| Formula | Space group | System | Functional | Remark | Result | experimental value |
|---|---|---|---|---|---|---|
| Cl4K2Pd | P4/mmm, No. 123 | - | r2SCAN+rVV10 | - | V/N 28.1 Å³/atom | volume 28.77 Å³/atom (diffraction) |
| Al3AsSb2 | P3m1, No. 156 | (11-20) biaxial strain, ε = -1.5% | LDA (VWN) | - | calculated lowest direct bandgap 0.195 eV | - |
| GeSe | - | free-standing 2D crystal, ε_biax = +1% in plane | DFT-LDA | doubtful | electron affinity χ 3.71 eV | - |
| NaCuGaS3 | Imm2 | - | DFT (PBE) | - | V/N 18.7 Å³/atom | - |
| Nb6PtPd | P4/mmm | on the lattice of V6PtPd | WC | - | D(E) averaged from about 0.2 eV below to about 0.2 eV above EF 0.797 states/eV per atom | - |
| Mo3ReS7Se | P3m1, No. 156 | +2% biaxial strain in (0001), no Poisson relaxation | PBE+D3(BJ) | - | average distance from each atom to its closest neighbor 2.419 Å; minimum first-shell distance around Re 2.390 Å; maximum first-shell bond length around rhenium 2.390 Å | - |
| c-BP | - | - | PBE+D3(BJ) | without LO-TO splitting | highest-frequency Γ mode without LO–TO splitting 821 cm^-1 | highest zone-centre phonon 794 cm⁻¹ (zinc blende, 300 K, Raman scattering) |
| AgHfS2 | R3m, No. 160 | - | r2SCAN meta-GGA | - | D(E) averaged from about 0.2 eV below to about 0.2 eV above EF 0.375 states/eV per atom; mean Fermi speed 5.141 10⁵ m/s | - |
| Fe3InO6 | R3, No. 146 | +3% biaxial strain in (0001), no Poisson relaxation | DFT-LDA | - | largest single-site spin moment (m_max) 3.841 μ_B | - |
| AsCsFe2Si | I4mm, No. 107 | (001) biaxial strain, ε = +0.5% | PET-OMat-S (machine-learned potential) | doubtful: it relaxed to a cell whose proportions differ from the given one's by over 8% | E_strained − E_unstrained 0.047 meV atom⁻¹; average of the two in-plane principal stresses (tension taken as positive) 0.067 GPa | - |
| ZrTi3Si2Ge2 | Pm | - | r2SCAN meta-GGA | - | minimum first-shell distance around Zr 2.651 Å; maximum first-shell bond length around zirconium 2.984 Å | - |
| MoSe2 | - | sheet, on the lattice of MoS2 | DFT (PBEsol) | without LO-TO splitting | highest-frequency Γ mode without LO–TO splitting 364 cm^-1 | - |
| Cd2SSe | P-4m2, No. 115 | - | DFT (PBEsol) | without LO-TO splitting | highest-frequency Γ mode without LO–TO splitting 251 cm^-1 | - |
| GaAlB2N4 | P-6m2 | at 1 GPa | PBE+D3(BJ) | - | relative change in volume ΔV/V0 -3.206 % | - |
| MgCoO2 | Cm | - | MACE-MPA-0 (machine-learned potential) | not the ground state | V/N 12.2 Å³/atom | - |
| O6SnSr2Ti | P4/mmm, No. 123 | at a pressure of 8 GPa | PBE+U | doubtful | mh* (harmonic average over directions) 1.122 m₀ | - |